DFT results

Fe3NiN [Pm-3m], (100) surface | DFT-r2SCAN | surface energy σ: 1.8 J/m²
hexagonal LiTcO4·3H2O [P6_3mc] | r²SCAN+rVV10 | magnetization M: 0.0 μB per atom
(31-1)-oriented monoclinic Zr4Zn2O surface [C2/m] | DFT-r2SCAN | surface energy σ: 1.6 J/m²
Ni3CdN [Pm-3m] | DFT-r2SCAN | formation energy from the elements: -0.1 eV/atom
Na3PaF8 [I4/mmm] | DFT-r2SCAN | volume per atom: 13 Å3/atom; vs lab value: volume 13.79 Å³/atom (diffraction)
Hf6NiAl2 [Ama2] | DFT-r2SCAN | elastic shear modulus: 74 GPa | elastic modulus (E): 185 GPa
hexagonal TmMgZn [P-62m] | r²SCAN+rVV10 (remark: 4f moments left out) | magnetization M: 0.0 μB per atom
Sr2NiNbO6 [I4/m] | DFT-r2SCAN | formation energy from the elements: -2.7 eV/atom
(01-1)-oriented triclinic ordered TeBrCl surface [P1] | r²SCAN+rVV10 (remark: may be polar) | surface energy σ: 0.2 J/m²
(113)-oriented tetragonal TaCo4Be3 surface [P4/mmm], without spin polarization | DFT-r2SCAN | surface energy σ: 3.1 J/m²
tetragonal MnPt [P4/mmm] | DFT-r2SCAN | density: 14.11 g cm⁻³ | decomposition energy ΔE_d (compound minus competing phases): -173 meV/atom | energy of cohesion: 5.21 eV/atom | electronic density of states at the Fermi level N(E_F): 0.09 per eV per atom
hexagonal Zr2GaN [P6_3/mmc] | DFT-r2SCAN | density: 6.86 g cm⁻³ | decomposition energy ΔE_d (compound minus competing phases): 69 meV/atom | energy of cohesion: 6.02 eV/atom | electronic density of states at the Fermi level N(E_F): 0.31 per eV per atom
TaNb3Ni2 [Fmm2] | DFT-r2SCAN | magnetization M: 0.0 μB per atom
tetragonal Sr5Si2Bi [I4/mcm] | the RPA on formation and cohesion (on r²SCAN's orbitals) | E_coh (RPA): 3.05 eV/atom | formation energy in the random phase approximation: -0.66 eV/atom
Sb3Te2Se [P-3m1], (0001) surface | r²SCAN+rVV10 | surface energy σ: 0.2 J/m²
X2-Y2SiO5 | DFT-r2SCAN | magnetization M: 0.0 μB per atom
(11-20)-oriented hexagonal Ni2Ge surface [P6_3/mmc], without spin polarization | DFT-r2SCAN | surface energy σ: 1.4 J/m²
hexagonal FeAl6Sn2 [P-62m] | DFT-r2SCAN | density: 4.58 g cm⁻³ | decomposition energy ΔE_d (compound minus competing phases): 139 meV/atom | energy of cohesion: 3.60 eV/atom | electronic density of states at the Fermi level N(E_F): 0.22 per eV per atom
(210)-oriented orthorhombic BeAl2SiN4 surface [Pmn2_1] | DFT-r2SCAN | surface energy σ: 2.3 J/m²
monoclinic Na3YBr6 [P2_1/c] | diffusion Monte Carlo on cohesion (with LDA's fixed nodes) | diffusion Monte Carlo cohesive energy: 3.59 eV/atom
MnTi2S6 [P-3m1] | DFT-r2SCAN (remark: the magnetic order is undecided) | magnetization M: 0.3 μB per atom
(11-24)-oriented hexagonal MnPtGa surface [P6_3/mmc] | DFT-r2SCAN | surface energy σ: 1.4 J/m²
tetragonal RhAu8 [I4/mmm] | DFT-r2SCAN | formation energy from the elements: 0.1 eV/atom
FeSbS [P21/c] | DFT-r2SCAN | bulk modulus K: 128 GPa
Ga2Te2S [Imm2] | r²SCAN+rVV10 | formation energy from the elements: -0.5 eV/atom
neodymium orthoferrite (NdFeO3), (120) facet | r²SCAN+U | surface energy σ: 1.5 J/m²
Mo2TeSe3 [P3m1] | DFT-HSE06 | calculated energy gap: 1.1 eV; vs lab value: Mo2TeSe3 (alloy, P63/mmc): optical gap 1.42 eV (1 layer, photoluminescence peak)
cubic CuAlCr4S8 [F-43m] | DFT-r2SCAN | volume per atom: 18 Å3/atom
orthorhombic SnVO4 [Cmmm] | DFT-HSE06 | volume per atom: 11 Å3/atom
triclinic LiMoO(PO4) [P-1] | r²SCAN+U | calculated energy gap: 1.3 eV
(10-1)-oriented monoclinic Hf2NiP surface [P2_1/m], without spin polarization | DFT-r2SCAN | vacuum work function: 4.2 eV
orthorhombic LiCl·H2O [Cmcm] | r²SCAN+rVV10 | volume per atom: 11 Å3/atom; vs lab value: volume 11.26 Å³/atom (173 K, diffraction)